[MACE-MPA-0 (machine-learned potential)] CoGe2Ru3Si2 (Pm): average volume per atom = 14 Å3/atom
[PBEsol+D3] Pb2ZnSeTe2 (P3m1), at 3 GPa: average volume per atom = 26 Å3/atom
[PBEsol] rutile NbO2: average volume per atom = 12 Å3/atom; vs lab value: NbO2 (I41/a): volume 11.68 Å³/atom (diffraction)
[PET-MAD-S 1.6 (machine-learned potential)] C3Sc4 (R-3m): average volume per atom = 16 Å3/atom
[SevenNet-l3i5 (machine-learned potential)] SiCO4 (Cc): average volume per atom = 11 Å3/atom
[PBEsol] BeF3Hg (Pm-3m): average volume per atom = 11 Å3/atom
[PBEsol] Ba2O6TiZr (P4/mmm), (001) plane strained biaxially by +2.4%: average volume per atom = 14 Å3/atom
[revPBE] CdO2Zn (P3m1), (0001) plane strained biaxially by +0.75%: average volume per atom = 15 Å3/atom
[PBE] Br3ClLi4 (Pm-3m): average volume per atom = 20 Å3/atom
[MACE-MPA-0 (machine-learned potential)] Al2LaO6Sc (P4/mmm): average volume per atom = 10 Å3/atom
[LDA] MgO2Zn (R3m), 12 GPa: average volume per atom = 11 Å3/atom
[PBE] BaCoP (P2_13): average volume per atom = 21 Å3/atom
[PBEsol] CMoNTi (P3m1): average volume per atom = 10 Å3/atom
[r2SCAN] B2PSb (P3m1): average volume per atom = 15 Å3/atom
[PBEsol] GeSi (P6_3/mmc): average volume per atom = 18 Å3/atom
[revPBE] MoN (P6_3mc): average volume per atom = 12 Å3/atom
[PBE] CSe6Sn2 (C222), 1.5 GPa: average volume per atom = 34 Å3/atom
[PBE] CsAg3O2 (P-3m1), +0.8% biaxial strain in the (0001) plane: average volume per atom = 28 Å3/atom
[PET-OMat-S (machine-learned potential)] LuO7Si2Y (C2), 4.5 GPa: average volume per atom = 13 Å3/atom
[PBEsol] β-Ge3N4 (P6_3/m), (0001) plane strained biaxially by +2.4%: average volume per atom = 13 Å3/atom
[PBE+U] B6Eu2O12Zn (R-3): average volume per atom = 11 Å3/atom
[PBE] Ba2O6RuTa (P4/mmm), (001) plane strained biaxially by +1%: average volume per atom = 14 Å3/atom
[rVV10] CdCu2O4Sn (P4mm): average volume per atom = 15 Å3/atom
[Tersoff (force field)] 4H-Ge, (10-10) plane strained biaxially by +1.5%: average volume per atom = 23 Å3/atom; vs lab value: unstrained Ge (Fd-3m): volume 22.64 Å³/atom (298 K, diffraction)
[PBEsol] CuAu-ordered GaInSb2: average volume per atom = 32 Å3/atom
[LDA] Cl3KNa2 (Immm), +1% strain applied along the [100] axis: average volume per atom = 23 Å3/atom
[rigid-ion Morse (force field)] GeO8Si3 (C2/m), -1% strain applied along the [001] axis: average volume per atom = 9 Å3/atom
[PBEsol] Al2As3Ga2Sb (R3m): average volume per atom = 24 Å3/atom
[MACE-MPA-0+D3(BJ) (machine-learned potential)] AlGaN4Y2 (Imma), Imma chemical order, 62% hetero-pairs: average volume per atom = 12 Å3/atom
[LDA] Ge2Rh2Y (I4/mmm): average volume per atom = 17 Å3/atom; vs lab value: volume 17.18 Å³/atom (diffraction)
[PET-OMat-S (machine-learned potential)] CaTaTe3 (P6_3/mmc): average volume per atom = 30 Å3/atom
[WC] ZrRh (Pm-3m): average volume per atom = 17 Å3/atom; vs lab value: volume 17.24 Å³/atom (diffraction)